Simulation summary

HSE06 predicts that In₂SbBi (112̄0) (#160) (9.5 Å thin film) has an electron affinity of 3.81 eV.
r2SCAN gives wurtzite indium antimonide (112̄0) (#186) (7.0 Å thin film) an electron affinity of 4.20 eV. Measurements on InSb (F-43m) find an electron affinity of 4.6 eV.
LDA gives a sheet of Ga2TeS (remark: doubtful) an electron affinity of 4.58 eV.
HSE03 predicts that LaAuO₂ (112̄0) (#166) (5.8 Å thin film) has an electron affinity of 1.72 eV.
PBEsol gives sodium bismuth sulfide (112̄0) (#166) (6.1 Å thin film) an electron affinity of 4.01 eV.
vdW-DF-cx predicts that a 2D form of Sn₂AsBr (#31) (2 monolayers) has an electron affinity of 4.79 eV.
LDA gives Cs₂MoTlF₆ (110) (#225) (6.8 Å thin film) an electron affinity of 1.85 eV.
WC gives a 2D form of orthorhombic tin monoselenide (#62) (2 monolayers) an electron affinity of 3.61 eV. In the lab, SnSe (orthorhombic (GeS-type, Pnma)) shows an electron affinity of 4.03 eV ((100) face, photoemission plus optical absorption).
HSE06@PBE predicts that Mg₃SSe₂ (112̄0) (#156) (8.3 Å thin film) has an electron affinity of 3.15 eV.
TPSS predicts that the (010) surface of TiSiN2O (Cc) (8.7 Å film) has an electron affinity of 3.25 eV.
PBE gives In₃P₂As (100) (#119) (6.4 Å thin film) an electron affinity of 4.47 eV.
r2SCAN+rVV10 predicts that a 2D form of nickel(II) bromide (#166) (layer count 1) has an electron affinity of 4.79 eV.
PBE gives rubidium fluoride (001) (#225) (10.9 Å thin film) an electron affinity of 0.70 eV.
PBEsol gives Ga₃AsSb₂ (112̄0) (#156) (4.2 Å thin film) an electron affinity of 3.88 eV.
PBEsol predicts that MgZnO₂ (010) (#12) (7.5 Å thin film) has an electron affinity of 3.95 eV.
r2SCAN+rVV10 predicts that a 2D form of MoSTe (remark: doubtful) has an electron affinity of 4.96 eV.